Simulation summary

WMo intermetallic (Imma), +1.2% axial strain in the [010] direction | GGA-PBEsol | DOS near E_F (about ±0.2 eV): 0.532 states/eV per atom | energy difference ΔE with respect to the unstrained lattice: 2.531 meV per atom | uniaxial stress σ (positive in tension): 4.348 GPa
magnesium tin oxide MgSn5O6 (Cm) | vdW-DF | hole effective mass (harmonic mean over directions): 0.913 m_e
Mg2SSe (R3m) | GGA-PBEsol | lowest zone-centre optic mode frequency (negative when imaginary): 65.25 cm^-1
Ge7Si3 (R3m), at 0.5 gigapascals | Tersoff (force field) | mean atomic volume: 21.7 Å³ per atom
zinc-blende gallium monoarsenide (F-43m) | SevenNet-0 (machine-learned potential) | mean atomic volume: 23.8 Å³ per atom [experimental value: volume 22.59 Å³/atom (diffraction)]
yttrium manganese selenide Y2MnSe4 (Fd-3m), fixed Y2ZnSe4 cell | revPBE | net magnetization: 0.71 μB/atom
rubidium potassium sulfide RbKS3 (Cmc2_1), -3% axial strain in the [001] direction | HSE06@PBE | calculated E_gap: 2.41 eV
Li8BaSrB4O12 (Cmmm) | GGA-PBE | ΔH_f: -2.42 eV/atom
Na6PBi (P-6m2) | GGA-PBE (remark: doubtful) | C44: 7.37 GPa | Poisson's ratio ν_H in the Hill approximation: 0.305 | v_L (polycrystal): 3.393 km/s | isotropic aggregate V_S: 1.796 km/s | elastic-constant Debye temperature T_D: 197.8 K
Pb2SbVO6 (Pmm2) | MACE-MPA-0 (machine-learned potential) (remark: without LO-TO splitting) | highest-frequency Γ mode without LO–TO splitting: 819 cm^-1
IrCo2Ag intermetallic (P4/mmm) | vdW-DF-cx | mean atomic volume: 13.1 Å³ per atom
La2I3Br3 (P-6) | PET-MAD-S 1.6 (machine-learned potential) | mean atomic volume: 35.3 Å³ per atom
InGaAs2 (P3m1) | GGA-PBEsol (remark: doubtful) | C44: 26.40 GPa | Poisson's ratio ν_H in the Hill approximation: 0.282 | theoretical Vickers hardness (H_v, empirical model): 4.632 GPa | v_L (polycrystal): 4.307 km/s | isotropic aggregate V_S: 2.371 km/s | elastic-constant Debye temperature T_D: 267.5 K
monoclinic gallium sesquioxide, +1% axial strain in the [010] direction | SevenNet-0+D3(BJ) (machine-learned potential) | energy difference ΔE with respect to the unstrained lattice: 0.734 meV per atom | uniaxial stress σ (positive in tension): 2.175 GPa
Mo3Sb7 (Im-3m), at 4 GPa | GGA-PBE | mean atomic volume: 21.8 Å³ per atom
scandium indium nitride Sc3InN4 (Cmmm) | GGA-PBE | longest In–X distance (X = first-shell neighbor): 2.356 angstrom
cubic perovskite calcium metastannate | GLLB-SC | electron effective mass m*: 0.26 m_e
zirconium disilicide (ZrSi2) (I4/mmm) | PBE+SOC (remark: without LO-TO splitting) | highest-frequency Γ mode without LO–TO splitting: 278 cm^-1
lutetium bismuth aluminum oxide LuBiAl2O6 (P4/mmm), at 6 gigapascals | GGA-PBEsol | lattice parameter along the a axis: 3.680 angstrom | unit cell dimension c: 7.369 angstrom | calculated density: 8.886 g/cm3 | average distance from each atom to its closest neighbor: 1.983 angstrom | avg. NN distance at the Bi site (12 neighbors): 2.633 angstrom
In3GaSe3S (P3m1) | GW (G₀W₀@PBE) | calculated smallest valence-to-conduction band gap at the same k-point: 1.071 eV
cubic barium metatitanate, (001)-plane biaxial strain: -2% | GGA-PBE | lowest zone-centre optic mode frequency (negative when imaginary): -281.1 cm^-1
PtSSe, 2D form | GFN1-xTB (tight binding) | lowest zone-centre optic mode frequency (negative when imaginary): 173.6 cm^-1
TiTaCo6 intermetallic (P4/mmm) | GGA-PBEsol | lattice parameter along the a axis: 3.559 angstrom | unit cell dimension c: 7.099 angstrom | calculated density: 10.76 g/cm3 | average distance from each atom to its closest neighbor: 2.498 angstrom | shortest Co–X distance (X in the first shell): 2.491 angstrom | longest Co–X distance (X = first-shell neighbor): 2.535 angstrom
lead zirconium tin oxide Pb2ZrSnO6 (P4/mmm), fixed Ba2ZrSnO6 cell | GGA-PBE | lowest zone-centre optic mode frequency (negative when imaginary): -106.8 cm^-1